formula; symmetry; case; functional; remark; result; experimental value
AuNiAgIn; F222; -; SevenNet-0 (machine-learned potential); -; "frequency of the highest optical mode at Γ in the computed cell 166.7 cm-1; ΔE_mix vs. I4̄m2 AuAg₂In and I4̄m2 AuNi₂In 52.33 meV atom⁻¹"; -
LiO (lithium peroxide); C2/m, monoclinic; -; r2SCAN; -; cell volume per atom 8.7 Å3/atom; LiO (P63/mmc): volume = 8.37 Å³/atom (diffraction)
Ti₄SiGe₃; Cm, monoclinic; -; PET-MAD-S 1.6 (machine-learned potential); -; bulk modulus K 126 GPa; -
BaN2; C2/c; -; LDA; -; N(E) within ~0.2 eV of EF 0.466 states/eV per atom; -
AsSeCl; P3m1, trigonal; +3% biaxial strain in the (0001) plane; r²SCAN+D3(BJ); -; "strain energy per atom 13.63 meV atom⁻¹; average in-plane stress (σxx + σyy)/2 (tensile > 0) 2.907 GPa"; -
ZrAuAg₂; Pmm2, orthorhombic; -; PET-MAD-S 1.6 (machine-learned potential); doubtful: it relaxed to a cell whose proportions differ from the given one's by over 8%; formation energy -0.20 eV/atom; -
TaNi₂B₂; I4/mmm, tetragonal; -; PBEsol+SOC; -; N(E) within ~0.2 eV of EF 0.567 states/eV per atom; -
VWIr₂; Cmmm, orthorhombic; -; SevenNet-0 (machine-learned potential); -; bulk modulus K 305 GPa; -
AgCuSb; F-43m; -; LDA; -; "N(E) within ~0.2 eV of EF 0.340 states/eV per atom; ⟨vF⟩ 9.703 10⁵ m/s"; -
Au2SbTe; P-6m2; -; PBEsol; -; "N(E) within ~0.2 eV of EF 0.423 states/eV per atom; ħω_p (directional average) 7.100 eV; Drude plasma frequency for light polarized in the basal plane 6.990 eV; unscreened plasma frequency along c 7.315 eV; mean ρ0 × λ over crystal directions 10.91 10⁻¹⁶ Ω m²; product of resistivity and electron mean free path in the ab plane 11.13 10⁻¹⁶ Ω m²"; -
TaIrCoAl; R3m, rhombohedral; -; r2SCAN; -; formation energy -0.72 eV/atom; -
Sr2IrRuFe2Si4; C222; -; HSE06; -; magnetic moment 0.36 Bohr magnetons per atom; -